First-principles data

r²SCAN+rVV10 run on SnMnO4 (P21/c) finished: volume per atom = 10.5 A^3/atom
DFT-r2SCAN run on Co3MnB2 (Fmm2) finished: formation energy per atom = -0.26 eV atom⁻¹
r²SCAN+U run on nickelous sulfate (NiSO4) (Cmcm) finished: ρ = 4.00 g cm⁻³, energy relative to the most stable decomposition products = -102 meV atom⁻¹ [experiment: density 4.01 g/cm³ (orthorhombic, 298 K)]
DFT-r2SCAN run on BaPdAs (P-6m2) finished: ρ = 6.73 g cm⁻³, cohesive energy Ec = 4.07 eV atom⁻¹, N(EF) = 0.48 per eV per atom
r²SCAN+rVV10 run on RbCoGe2O6 (P63/mcm), no spin finished: formation energy per atom = -1.83 eV atom⁻¹
HSE06+D3 run on cubic perovskite AgNiF3 (Pm-3m) finished: volume per atom = 12.3 A^3/atom
DFT-r2SCAN run on ZnNiMn2C (P4/mmm) finished: ρ = 6.85 g cm⁻³, energy relative to the most stable decomposition products = 76 meV atom⁻¹, cohesive energy Ec = 4.13 eV atom⁻¹, N(EF) = 0.45 per eV per atom
DFT-r2SCAN run on Ba2CuO4H2 (P21/m) finished: volume per atom = 15.0 A^3/atom
r²SCAN+rVV10 run on CdTl2Te4 (I-42d) finished: magnetization M = 0.00 Bohr magnetons per atom
DFT-r2SCAN run on Ce2BaO4 (Fd-3m) finished: bulk elastic modulus = 95 GPa
the learned potential PET-MAD, at its own relaxed structure and not DFT's run on molybdenum mononitride (MoN) (Pm-3m) finished: MLIP-relaxed volume = 11.49 A^3/atom, E_f (MLIP energies, MLIP-relaxed geometries) = -0.436 eV atom⁻¹, ML-potential decomposition energy (negative if stable, all structures relaxed with the same potential) = 93 meV atom⁻¹ [experiment: MoN (P63mc): volume 10.01 Å³/atom (diffraction); MoN (phase not stated): formation enthalpy -17 kcal/mol]
DFT-r2SCAN run on AlHF4 (C2/m) finished: ρ = 2.66 g cm⁻³, cohesive energy Ec = 4.68 eV atom⁻¹
r²SCAN+U run on U2CeO7 (Imm2) finished: volume per atom = 12.1 A^3/atom
r²SCAN+U run on Fe9NbO16 (P21) finished: volume per atom = 11.5 A^3/atom
rev-vdW-DF2 run on PtBa3I4 (P-3m1) finished: ρ = 5.13 g cm⁻³, energy relative to the most stable decomposition products = 144 meV atom⁻¹
DFT-HSE06 run on Fe2MnLi3F12 (I41md) finished: formation energy per atom = -2.82 eV atom⁻¹
DFT-PBE run on ReTaGe (Ima2), compare: mixture finished: DFT-PBE atomic volume = 15.88 A^3/atom, formation energy ΔEf at the Perdew–Burke–Ernzerhof level = -0.171 eV atom⁻¹
r²SCAN+U run on Cs2CrI4Br (I4mm) finished: formation energy per atom = -1.22 eV atom⁻¹
DFT-HSE06 run on Sr2ThTiO6 (P21/c) finished: calculated direct band gap = 4.67 eV
DFT-HSE06 run on TiHfMg2O6 (R3) finished: calculated direct band gap = 5.57 eV
DFT-PBE run on Pt2LuSb (P63/mmc) finished: volume per atom = 20.2 A^3/atom
PBEsol+U+V (U and V by linear response) run on CrCoF6 (P21/c), element: Co finished: maximum local magnetic moment (PBEsol+U+V) = 3.04 μB
r²SCAN+U run on V3LiO4 (C2/m) finished: max. atomic moment = 1.97 μB, volume magnetization μ0M = 0.00 T, magnetic energy difference ΔE = E_other − EFM (lowest-energy other order) = -251 meV per magnetic atom
DFT-PBE run on Zr3Hf2Mg2O12 (P1) finished: volume per atom = 11.8 A^3/atom